r²SCAN+D3(BJ) run on C₁₄H₁₀N₄O₄ in P-1, no. 2, at 1.5 GPa finished: volume = 9.2 Å³/atom; vs experiment: C14H10N4O4 (P-1) at ambient pressure: volume = 10.53 Å³/atom (298 K, diffraction)
HSE06 run on Zr₂N₂Te in Immm, no. 71, +2% biaxial strain in the (001) plane finished: volume = 19.9 Å³/atom
r2SCAN run on Ag8In in I4/mmm finished: volume = 17.7 Å³/atom
PET-MAD-S 1.6 (machine-learned potential) run on ZrNi₂In₅ in I4/mmm, no. 139 finished: volume = 18.7 Å³/atom
SevenNet-0 (machine-learned potential) run on KBi₂NbO₆ in C2/m, no. 12 finished: volume = 16.4 Å³/atom
HSE06 run on sodium tin trichloride (NaSnCl₃) in Pm, no. 6 finished: volume = 33.6 Å³/atom
rigid-ion Morse (force field) run on CaZnGe₂O₆ in R-3, no. 148 finished: volume = 12.3 Å³/atom; vs experiment: CaZnGe2O6 (C2/c): volume = 12.01 Å³/atom (298 K, diffraction)
PBEsol run on BaPb₃ in Pm-3m, no. 221 finished: volume = 31.7 Å³/atom